Computed values

crystal & space group & case & method & remark & calculated VBM–CBM gap [eV] & observed \\
\hline
CsKZnS$_{2}$O$_{6}$ & R3m & - & PBE & - & 3.58 & - \\
indium monoselenide & I4/mcm & - & LDA & - & 0.00 & InSe (layered bulk crystal, polytype not specified, R3m): band gap 1.35 eV (optical transmission) \\
PtPdSe$_{4}$ & P2$_{1}$/c & (010) surface plane, slab thickness = 11.6 Å & revPBE & - & 0.00 & - \\
AgCoNiAl$_{3}$ & P3m1 & (11$\bar{2}$0) surface plane, slab thickness = 8.4 Å & r2SCAN & - & 0.00 & - \\
alpha-cristobalite SiO2 & P41212 & - & HSE06@PBE & - & 7.63 & SiO2 (phase not stated): band gap 9.0 eV (300 K) \\
HfSe2 & P63/mmc & sheet, 2 layers & PBE+D3(BJ) & - & 0.51 & bulk HfSe2 (1T octahedral layered, P-3m1): band gap 1.13 eV \\
Mo2S3Te & - & sheet & r2SCAN & - & 1.52 & - \\
titanium monosilicide & - & (010) film, about 8 Å thick, with hafnium in place of the outermost titanium & PBEsol & - & 0.00 & - \\
TiPtSi & Pnma & (001) surface, 14.8 Å film & PW91 & - & 0.00 & - \\
Cd2MgHgS2Te2 & Cm & - & HSE06 & - & 0.88 & - \\
tetragonal BaFe2As2 & I4/mmm & (101) surface, 7.5 Å film & PBE & doubtful & 0.00 & bulk BaFe2As2 (phase not stated): band gap 0 eV (a metal, no gap) \\
Zr$_{3}$Se$_{2}$S$_{4}$ & - & sheet & HSE03 & - & 1.40 & - \\